{"formula": "silicon dicarbide", "sg": "P-3m1", "case": "(0001) in-plane biaxial strain of +1%, no out-of-plane cell relaxation", "xc": "GGA-PBEsol", "remark": "without LO-TO splitting", "highest-frequency Γ mode without LO–TO splitting [cm-1]": 1167}
{"formula": "ScGaAl2N4", "sg": "Pm", "xc": "GGA-PBEsol", "remark": "without LO-TO splitting", "highest-frequency Γ mode without LO–TO splitting [cm-1]": 740}
{"formula": "ZrSi5C4Ge2", "sg": "R3", "xc": "MACE-MPA-0 (machine-learned potential)", "remark": "without LO-TO splitting", "highest-frequency Γ mode without LO–TO splitting [cm-1]": 606}
{"formula": "InSn5", "sg": "F222", "xc": "PET-OMat-S (machine-learned potential)", "remark": "without LO-TO splitting", "highest-frequency Γ mode without LO–TO splitting [cm-1]": 119}
{"formula": "TiSiC2", "sg": "P3m1", "xc": "PET-OMat-S (machine-learned potential)", "remark": "without LO-TO splitting", "highest-frequency Γ mode without LO–TO splitting [cm-1]": 808}
{"formula": "wurtzite boron monoarsenide", "sg": "P63mc", "xc": "GGA-PBE", "remark": "without LO-TO splitting", "highest-frequency Γ mode without LO–TO splitting [cm-1]": 685, "observed": "BAs (zinc blende, F-43m): highest zone-centre phonon 698 cm⁻¹ (single crystal, 294 K, Raman spectroscopy)"}
{"formula": "TiMoCo4", "sg": "F-43m", "xc": "MACE-MPA-0 (machine-learned potential)", "remark": "without LO-TO splitting", "highest-frequency Γ mode without LO–TO splitting [cm-1]": 312}
{"formula": "α-elemental tin", "sg": "Fd-3m", "case": "ε_biax = +1.5% in the (001) plane", "xc": "PET-OMat-S (machine-learned potential)", "remark": "without LO-TO splitting", "highest-frequency Γ mode without LO–TO splitting [cm-1]": 176, "observed": "Sn (alpha (diamond cubic), Fd-3m): highest zone-centre phonon 196.7 cm⁻¹ (film, 300 K, Raman mapping)"}
{"formula": "InSc3Al2N6", "sg": "P3m1", "xc": "PET-MAD-S 1.6 (machine-learned potential)", "remark": "without LO-TO splitting", "highest-frequency Γ mode without LO–TO splitting [cm-1]": 780}
{"formula": "GeSi3", "sg": "Fmm2", "case": "-1.5% uniaxial strain along [001]", "xc": "Tersoff (force field)", "remark": "without LO-TO splitting", "highest-frequency Γ mode without LO–TO splitting [cm-1]": 554, "observed": "Si0.75Ge0.25 (diamond-type random alloy, Fd-3m): highest zone-centre phonon 502 cm⁻¹ (film, 300 K, Raman scattering)"}
{"formula": "TiSTe", "case": "2D sheet, biaxial strain ε_∥ = +2%", "xc": "SevenNet-l3i5 (machine-learned potential)", "remark": "without LO-TO splitting", "highest-frequency Γ mode without LO–TO splitting [cm-1]": 301}
{"formula": "hexagonal molybdenum monophosphide", "case": "uniaxial [0001] strain of -2.4%, laterally clamped", "xc": "LDA", "remark": "without LO-TO splitting", "highest-frequency Γ mode without LO–TO splitting [cm-1]": 436, "observed": "unstrained MoP (P-6m2): highest zone-centre phonon 409 cm⁻¹ (single crystal, Raman at room temperature)"}